DFT results

compound, symmetry, system, method, remark, result, experiment
YNbO₄ (yttrium niobium oxide), P-4m2, at 16 GPa, PBE, doubtful, hole conductivity effective mass (directional harmonic mean) 1.385 m_e, -
ordered ZnSe₀.₅S₀.₅, P3m1, P3m1 order with 38% unlike pairs, MACE-MPA-0 (machine-learned potential), -, ΔE relative to the P3m1 ordered structure (25% unlike pairs) 0.310 meV/atom, -
Y2LuScO6, P-6m2, -, PBEsol, -, K0 156 GPa, -
Y₂CdSe₄ (yttrium cadmium selenide), P3m1, at 1.5 GPa, B3LYP, -, computed smallest direct gap 1.658 eV, -
Bi₂FeAlSe₆ (bismuth iron aluminum selenide), R3, -, HSE06, -, highest spin magnetic moment among all atomic sites 3.829 μ_B, -
T2-MgAl2C2, P-3m1, -, GW (G₀W₀@PBE), -, computed energy band gap 2.37 eV, -
alpha-Zr, -, -, PBEsol, -, density of electronic states g(E) within roughly 0.2 eV on either side of the Fermi level 1.133 states/eV per atom; Fermi-surface average of vF 3.249 10⁵ m/s, -
ordered In₀.₂₅Ga₀.₇₅Sb, P3m1, -, PET-MAD-S 1.6 (machine-learned potential), -, elastic stiffness coefficient c44 21.71 GPa; Poisson's ratio from the Hill-averaged bulk and shear moduli 0.257; calculated Vickers hardness (empirical relation) 4.086 GPa; longitudinal wave speed cL in a polycrystal 3.864 km s⁻¹; transverse acoustic velocity vT in polycrystalline form 2.211 km s⁻¹; elastic Debye temperature θD 234.3 K, -
KInS₂ (potassium indium sulfide), R-3m, +0.75% biaxial strain in the (0001) plane, PBEsol, -, strain component in the direction normal to (0001) -0.517 %, -
CrCl₃ (chromium chloride), -, sheet, RPBE, -, highest spin magnetic moment among all atomic sites 3.042 μ_B, -
GdB₆ (gadolinium boride), Pm-3m, -, PET-OMat-S (machine-learned potential), -, V/N 9.9 Å^3/atom, volume 9.93 Å³/atom (diffraction)
Li₅PS₄Cl₂, Amm2, "+1.5% uniaxial strain along [010], other dimensions held", rev-vdW-DF2, doubtful, hole conductivity effective mass (directional harmonic mean) 1.512 m_e, -
1T-TiSe₂, -, -, PBE+D3(BJ), -, V/N 20.5 Å^3/atom, volume 21.60 Å³/atom (diffraction)
ordered SrHf₀.₅Ti₀.₅O₃, P4/mmm, at 4 GPa, PBEsol, -, V/N 12.6 Å^3/atom, -
wurtzite AlAs, P6₃mc, -, PBE+D3, -, K0 71 GPa, "AlAs (zincblende, F-43m): bulk modulus 74.4 GPa"
Ca₂N (calcium nitride), R-3m, -, PBE+D3(BJ), -, density of electronic states g(E) within roughly 0.2 eV on either side of the Fermi level 0.317 states/eV per atom; Fermi-surface average of vF 4.373 10⁵ m/s, -
AgSe (silver selenide), F-43m, -, PBEsol, -, K0 63 GPa, -
GaAl3O6, R3, +1.6% biaxial strain in the (0001) plane, PBE, -, computed energy band gap 4.19 eV, "GaAl3O6 (alloy, R-3c): band gap 7.88 eV (film, XPS energy-loss onset)"
ordered MnS₀.₅Te₀.₅, P3m1, -, optB88-vdW, -, highest spin magnetic moment among all atomic sites 4.066 μ_B, -
AgS (silver sulfide), F-43m, on the lattice of AgSe, LDA, -, density of electronic states g(E) within roughly 0.2 eV on either side of the Fermi level 0.980 states/eV per atom; Fermi-surface average of vF 4.449 10⁵ m/s, -
GaAlBP₃, P3m1, -, PBE, -, V/N 17.7 Å^3/atom, -
ordered Ta₀.₅Nb₀.₅Co₃, P-6m2, -, SCAN, "doubtful: the k-mesh, or the interpolation on it, may be too coarse", density of electronic states g(E) within roughly 0.2 eV on either side of the Fermi level 0.779 states/eV per atom, -
Ga4NSb3, Amm2, -, LDA, -, V/N 22.9 Å^3/atom, -
Ge2BiSbS5, R3m, -, LDA, -, V/N 21.8 Å^3/atom, -